SevenNet-0 (machine-learned potential) run on CdHg7S5Se3 in P3m1 finished: wavenumber of the lowest-lying optical phonon at the Brillouin zone centre (negative if imaginary) = 11.82 cm-1
DFT (r2SCAN) run on MgSnC2N4 in R-3m finished: me* = 0.63 m_e
DFT (r2SCAN) run on SnGe4Si7 in Cm, -2% equibiaxial strain in (010) (remark: doubtful: the gap is so narrow that the bands may be crossed or inverted) finished: computed energy gap = 0.10 eV
DFT (r2SCAN) run on SrCd3Au4 in P3m1 finished: density = 10.90 g/cm³, mean distance to the closest neighbouring atom = 2.829 Å, lattice constant a = 4.677 Å, c-axis length = 9.748 Å, average first-shell bond length around the Cd site = 3.068 Å
PET-MAD-S 1.6 (machine-learned potential) run on TaV6 in I4/mmm finished: elastic tensor component C44 = 16.45 GPa, Poisson's ratio from the Hill-averaged bulk and shear moduli = 0.406, vL (polycrystal) = 4.631 km/s, polycrystalline transverse sound velocity = 1.845 km/s, θD from elastic constants = 256.7 K
MS2 run on CrPt2In in P4/mmm (remark: doubtful: it includes the strain energy of another functional's geometry) finished: formation energy per atom = -0.36 eV per atom
HSE06+D3(BJ) run on Mg2ScAs2 in P-3m1 finished: computed energy gap = 0.00 eV
DFT (PBEsol) run on TaAl2 in Fddd finished: density of states within about 0.2 eV of the Fermi energy = 0.993 states/eV per atom, ΔE relative to P6422 = -23.23 meV atom⁻¹
DFT (r2SCAN) run on PdNiSn2 in P4mm finished: formation energy per atom = -0.19 eV per atom
HISS run on CoIn6 in P4/mmm finished: volume = 22.6 Å³/atom
DFT (PBEsol) run on KScHfTiO6 in F-43m (remark: without LO-TO splitting) finished: highest Γ-point phonon frequency = 898 cm-1
hybrid DFT (HSE06) run on As2Ge3S3Te3 in R3m finished: computed energy gap = 0.00 eV
hybrid DFT (HSE06) run on Ti3Rh6Fe2Ir in C2/m (remark: doubtful: the cell isn't fully relaxed) finished: formation energy per atom = -0.76 eV per atom
DFT (r2SCAN) run on Nb12O29 in C2/m, -1.6% biaxial strain in the (100) plane finished: volume = 13.8 Å³/atom; vs lab value: unstrained Nb12O29 (C2/m): volume 13.96 Å³/atom (diffraction)
PET-OMAD-S+D3(BJ) (machine-learned potential) run on HfPtSSe3 in Cm finished: K0 = 57 GPa
AM05 run on LaAu in Pnma finished: density of states within about 0.2 eV of the Fermi energy = 0.801 states/eV per atom
DFT (r2SCAN) run on Hf3InO in Cmcm, +3% biaxial strain in the (001) plane, other dimensions held finished: mean distance to the closest neighbouring atom = 2.421 Å, shortest In–neighbor distance in the first coordination shell = 2.983 Å, maximum first-shell bond length around indium = 3.361 Å
optB88-vdW run on La2Au4Zn2AlGa in C222, shear strain of +5.4% between the [100] and [010] directions (remark: doubtful: the k-mesh, or the interpolation on it, may be too coarse) finished: density of states within about 0.2 eV of the Fermi energy = 0.661 states/eV per atom
MS0 run on GeSiO4 in Fdd2, uniaxial strain ∥ [001]: +3% finished: directional harmonic mean hole mass ⟨1/mh*⟩⁻¹ = 2.279 m_e
WC run on NbSn in I4/mmm finished: computed energy gap = 0.00 eV
DFT (r2SCAN) run on Hf5N4 in I4/m finished: lattice constant a = 7.093 Å, c-axis length = 4.559 Å, density = 13.73 g/cm³, mean distance to the closest neighbouring atom = 2.197 Å
DFT (PBEsol) run on Ta3Nb3W4Mo4 in Amm2, ordered, space group Amm2, 67% unlike pairs finished: polycrystalline transverse sound velocity = 2.669 km/s, θD from elastic constants = 351.2 K
r²SCAN-L run on CaCu2Sn2 in I4/mmm finished: formation energy per atom = -0.27 eV per atom
WC run on FeCoPdNi in P2/m, +1% biaxial strain in the (001) plane, other dimensions held finished: density of states within about 0.2 eV of the Fermi energy = 0.940 states/eV per atom, ⟨vF⟩ = 3.137 10⁵ m/s, spin polarization near the Fermi level = -68.67 %, maximum spin magnetic moment on a single atom = 2.924 μB, strain energy per atom = 3.946 meV atom⁻¹, half-trace of the in-plane stress tensor (compression negative) = 5.081 GPa
DFT (PBEsol) run on V2Pt6B in Fm-3m finished: K0 = 248 GPa
PET-MAD-S 1.6 (machine-learned potential) run on 211 MAX phase Nb2AlC, uniaxial strain ∥ [11-20]: +2.4% finished: volume = 14.7 Å³/atom
DD-RSH-CAM run on Si2CN4 in Aea2, uniaxial strain ∥ [010]: -1% finished: computed direct gap Eg,dir = 7.537 eV
DFT (PBEsol) run on InTaF6 in R-3 (remark: doubtful) finished: directional harmonic mean hole mass ⟨1/mh*⟩⁻¹ = 1.230 m_e
DFT (PBEsol) run on VB3 in R-3m, uniaxial strain ∥ [1-100]: +1.6% finished: volume = 7.8 Å³/atom
PBEsol+DMFT run on NbS in P-6m2, +0.75% equibiaxial strain in (0001) finished: max. long-lived d moment (PM state) = 0.127 μB, max. d-shell μ_inst = 1.720 μB, quasiparticle mass enhancement = 1.120
PET-OMat-S (machine-learned potential) run on Lu6ZnIn2 in P-62m finished: shear modulus (VRH average) = 19.95 GPa, Hill-averaged Young's modulus = 53.40 GPa, elastic tensor component C11 = 82.60 GPa, elastic tensor component C12 = 52.65 GPa, elastic tensor component C13 = 43.91 GPa, elastic tensor component C33 = 60.44 GPa
DFT (PBEsol) run on LaIrFeB2 in I-4m2, at the lattice parameters of ScIrFeB2 finished: density of states within about 0.2 eV of the Fermi energy = 0.563 states/eV per atom